{"formula": "Cu3CoSb2", "sg": "P4mm", "xc": "MACE-MPA-0 (machine-learned potential)", "ΔH_f [eV/atom]": 0.07}
{"formula": "monoclinic ScAgBr₄", "sg": "#10", "xc": "GLLB-SC", "directionally averaged hole effective mass (harmonic mean) [mₑ]": 1.060}
{"formula": "orthorhombic VGeSn", "sg": "#43", "xc": "PBEsol", "atomic volume [Å³ per atom]": 16.9}
{"formula": "LaTi2BiO6", "sg": "R32", "xc": "revTPSS", "electronic DOS in a window of about ±0.2 eV centered on the Fermi energy [states/eV per atom]": 0.395}
{"formula": "zinc-blende CdSe", "sg": "F-43m", "xc": "r2SCAN", "density [g/cc]": 5.496, "avg. NN distance r_NN [Å]": 2.658, "a [Å]": 6.139, "⟨d_NN⟩ (Se site, 4-fold coordination) [Å]": 2.658, "lab value": "density = 5.66 g/cm³ (zinc blende), a = 6.08 Å (zincblende, 300 K)"}
{"formula": "CaCu5-type YCo₅", "case": "-1.5% uniaxial strain parallel to [0001]", "xc": "SevenNet-0 (machine-learned potential)", "atomic volume [Å³ per atom]": 13.8, "lab value": "unstrained YCo5 (P6/mmm): volume = 14.02 Å³/atom (diffraction)"}
{"formula": "orthorhombic Mg₄Zn₃O₇", "sg": "#44", "case": "biaxially strained by +3% in the (010) plane", "xc": "PBE", "m_e* [mₑ]": 0.26}
{"formula": "Cd2Hg5Se7", "sg": "R3m", "xc": "WC", "calculated band gap E_g [eV]": 0.00}
{"formula": "Sn2GePb7", "sg": "Imm2", "xc": "PET-OMat-S (machine-learned potential)", "atomic volume [Å³ per atom]": 39.9}
{"formula": "rhombohedral ordered Ga₀.₅Al₀.₅P", "sg": "#160", "xc": "PET-OMAD-S (machine-learned potential)", "atomic volume [Å³ per atom]": 20.3}
{"formula": "cubic MnCd", "sg": "#221", "xc": "PBE", "electronic DOS in a window of about ±0.4 eV centered on the Fermi energy [states/eV per atom]": 0.649, "ω_max(Γ) of the simulation cell [cm^-1]": 185.4, "maximum spin magnetic moment on a single atom [Bohr magnetons]": 3.732}
{"formula": "VMoGe4", "sg": "P21/m", "case": "-3% uniaxial strain along [100], other dimensions held", "xc": "SevenNet-0 (machine-learned potential)", "energy difference ΔE with respect to the unstrained lattice [meV per atom]": 9.641, "axial stress under uniaxial loading (tensile positive) [GPa]": -6.747}
{"formula": "hexagonal Cs₂Co₃N₂S", "sg": "#191", "xc": "PET-OMat-S (machine-learned potential)", "atomic volume [Å³ per atom]": 28.1}
{"formula": "monoclinic TaW₂Mo", "sg": "#10", "case": "+2% uniaxial strain parallel to [010]", "xc": "PBEsol", "electronic DOS in a window of about ±0.2 eV centered on the Fermi energy [states/eV per atom]": 0.383, "⟨v_F⟩ [10⁵ m/s]": 7.668, "energy difference ΔE with respect to the unstrained lattice [meV per atom]": 5.725, "axial stress under uniaxial loading (tensile positive) [GPa]": 6.232}
{"formula": "tetragonal PZT 50/50 (Pb₂ZrTiO₆)", "sg": "#123", "xc": "PBE", "atomic volume [Å³ per atom]": 13.8}
{"formula": "orthorhombic barium titanate", "case": "biaxially strained by +1.2% in the (100) plane", "xc": "PBE", "energy difference ΔE with respect to the unstrained lattice [meV per atom]": 1.153, "avg. in-plane stress (+ = tension) [GPa]": 1.220}